Calculated properties

- HfSnSe<sub>4</sub> [P-42c]: DFT-PBEsol formation enthalpy -0.55 eV/atom
- LaBaO<sub>6</sub>I [P312], at the lattice parameters of BaLuO<sub>6</sub>I: DFT-PBEsol mean nearest-neighbour distance 2.012 Å, ⟨d⟩ from the La site to its 6 NNs 2.333 Å
- C10H12Br2CuN4O2 [P-1]: PBEsol+SOC net magnetization 0.03 μB per atom
- CdHgTe<sub>2</sub> [R3m]: DFT-r2SCAN (remark: doubtful: the gap is so narrow that the bands may be crossed or inverted) calculated minimum direct band gap 0.137 eV
- anticotunnite Li<sub>2</sub>S: DFT-r2SCAN volume 14.5 A^3/atom; vs measured: Li2S (Fm-3m): volume 15.62 Å³/atom (diffraction)
- GaN4 [C2/m]: MS1 calculated energy gap 0.00 eV
- ZrHf<sub>4</sub>S<sub>8</sub>Te<sub>2</sub> [C2/m]: optB88-vdW mean density of states in a window of roughly ±0.4 eV centred on E<sub>F</sub> 0.184 states/eV per atom
- Pb<sub>2</sub>Sn<sub>5</sub>Si<sub>3</sub> [Imm2], (001)-plane biaxial strain: +0.5%: DFT-r2SCAN mean density of states in a window of roughly ±0.2 eV centred on E<sub>F</sub> 0.153 states/eV per atom
- CSe<sub>2</sub> [R-3c]: MACE-MPA-0+D3(BJ) (machine-learned potential) volume 28.6 A^3/atom
- Al<sub>3</sub>InBN<sub>5</sub> [R3m]: DFT-HSE06 calculated minimum direct band gap 2.333 eV
- CsCl-type FeCo, -0.8% strain applied along the [001] axis: DFT-HSE06 calculated energy gap 0.00 eV; vs measured: unstrained FeCo (phase not stated): band gap 0 eV (metallic, no gap)
- Al<sub>3</sub>Co<sub>2</sub> [P-3m1]: PET-OMat-S (machine-learned potential) volume 13.7 A^3/atom
- NaRbFrSb [P-3m1]: DFT-HSE06 calculated energy gap 0.70 eV
- ZnCo<sub>4</sub>Si<sub>3</sub> [R3], (0001)-plane biaxial strain: -1.6%: SevenNet-l3i5 (machine-learned potential) volume 11.1 A^3/atom
- beta-BeO: PET-OMAD-S+D3(BJ) (machine-learned potential) (remark: without LO-TO splitting) highest phonon wavenumber at q = 0 (without LO–TO splitting) 975 cm⁻¹; vs measured: BeO (bromellite, P63mc): highest zone-centre phonon 1097 cm⁻¹ (Raman)
- RuFe<sub>2</sub>Cr [P4mm]: PET-OMat-S (machine-learned potential) (remark: not the ground state) polycrystalline shear modulus in the Voigt-Reuss-Hill approximation 78.08 GPa, Hill-averaged Young's modulus 203.1 GPa, relative energy vs. the I4/mmm polymorph -8.87 meV/atom, polycrystalline Poisson's ratio ν (Hill average) 0.301, longitudinal wave velocity of the polycrystalline aggregate 5.521 km s⁻¹, isotropic aggregate V<sub>S</sub> 2.948 km s⁻¹
- Al<sub>2</sub>MgSe<sub>4</sub> [R-3m]: r2SCAN+D3(BJ) a 3.865 Å, c lattice constant 38.58 Å, mass density 3.934 g/cm³, mean nearest-neighbour distance 2.387 Å
- Y<sub>3</sub>SbO<sub>6</sub> [R-3]: DFT-PBEsol volume 14.9 A^3/atom
- TeAs<sub>2</sub> [P-3m1], +1.5% uniaxial deformation along [1-100], cell otherwise fixed: SCAN+rVV10 strain-induced change in total energy 1.867 meV/atom, uniaxial stress σ (positive in tension) 1.708 GPa
- VTiGe [I4/mmm]: DFT-PBEsol mean density of states in a window of roughly ±0.2 eV centred on E<sub>F</sub> 0.576 states/eV per atom
- Mo<sub>3</sub>Ti [Fm-3m], (111)-plane biaxial strain: +3%: DFT-r2SCAN volume 16.0 A^3/atom
- MnHgNa<sub>2</sub>Cl<sub>6</sub> [R3]: vdW-DF-cx (remark: doubtful) electron band mass 0.51 m0
- Mn<sub>2</sub>FeS<sub>4</sub> [C2/m]: DFT (LDA) mean density of states in a window of roughly ±0.2 eV centred on E<sub>F</sub> 0.695 states/eV per atom, spin polarization ratio near the Fermi energy -3.79 %, largest atomic spin magnetic moment 0.793 Bohr magnetons
- MoNbO<sub>5</sub> [Pmma]: DFT-PBEsol calculated energy gap 0.00 eV
- BeMgGe<sub>2</sub>P<sub>4</sub> [I-4]: PBEsol0 calculated minimum direct band gap 2.517 eV
- TiHfAsB [P6<sub>3</sub>mc], at the lattice parameters of HfTiAsP: OFR2 mean density of states in a window of roughly ±0.2 eV centred on E<sub>F</sub> 0.386 states/eV per atom
- Ag10Te4SeS [C2]: DFT-r2SCAN volume 25.8 A^3/atom
- NiCo<sub>3</sub>Ti<sub>2</sub>SiGe<sub>3</sub> [P1], -1% strain applied along the [100] axis: DFT-PBEsol volume 13.2 A^3/atom
- NiRu<sub>2</sub>Mo<sub>3</sub> [P-6m2]: DFT-r2SCAN single-crystal elastic constant C33 483.9 GPa, single-crystal elastic constant C44 104.8 GPa, polycrystalline Poisson's ratio ν (Hill average) 0.333, longitudinal wave velocity of the polycrystalline aggregate 6.193 km s⁻¹, isotropic aggregate V<sub>S</sub> 3.099 km s⁻¹, elastic Debye temperature θ<sub>D</sub> 428.4 K
- Zr3Hf2TiGe2P [Ama2]: optPBE-vdW (remark: doubtful: it includes the strain energy of another functional's geometry) energy per atom referenced to the Amm2-ordered phase with 67% unlike pairs 3.793 meV/atom
- Th<sub>4</sub>N<sub>2</sub>Sb<sub>2</sub>SO [C222], at the lattice parameters of Th<sub>4</sub>N<sub>2</sub>Bi<sub>2</sub>SO: DFT-r2SCAN onset of the high-absorption region (α ≥ 10/μm) 1.238 eV, power reflection coefficient at 589 nm 38.35 %, n at 589 nm 3.918, 589 nm extinction coefficient 1.111, n at 193 nm 1.599, 193 nm extinction coefficient 1.747
- MoAg<sub>2</sub>LiO<sub>3</sub>F<sub>3</sub> [R3]: PBEsol+DMFT calculated energy gap 1.77 eV